First-principles data

Q: What does DFT (PBEsol) give for CoFe3Mn (I4mm) (remark: doubtful: the cells may be in different spin or electronic states, so their differences needn't come from the stated change)?
A: The average volume per atom is 10.9 Å³/atom.

Task: estimate the BLYP result for MoTlOF2 (P4/mmm) (P4/mmm order).
Answer: total magnetic moment per atom 0.00 μB/atom

Q: What does MACE-MPA-0 (machine-learned potential) give for RbScHf2O6 (P4/mmm)?
A: The average volume per atom is 15.2 Å³/atom.

Q: What does rev-vdW-DF2 give for 3R-Nb2CS2 (+1.6% axial strain along [11-20] at fixed cross-section)?
A: The density of electronic states g(E) within roughly 0.2 eV on either side of the Fermi level is 0.329 states/eV per atom, the strain energy is 3.272 meV per atom and the axial stress under uniaxial loading (tensile positive) is 4.184 GPa.

Task: estimate the CHGNet 0.3.0 (machine-learned potential) result for cubic trivanadium silicide (-1% [110] uniaxial strain).
Answer: average volume per atom 13.0 Å³/atom
Experiment gives unstrained V3Si (Pm-3n) a volume of 13.24 Å³/atom (diffraction).

Task: estimate the hybrid DFT (HSE06) result for ZnCrHf2 (P4/mmm).
Answer: heat of formation 0.18 eV atom⁻¹

Q: What does hybrid DFT (HSE06) give for AlScAg2S2Te2 (C2) (cell parameters taken from Ag2AlGaS2Te2)?
A: The average distance from each atom to its closest neighbor is 2.433 Å and the average distance from the Sc site to its 4 nearest neighbors is 2.586 Å.

Task: estimate the hybrid DFT (HSE06) result for Zn2Ag2Ca3P4 (P-3m1).
Answer: density of electronic states g(E) within roughly 0.4 eV on either side of the Fermi level 0.026 states/eV per atom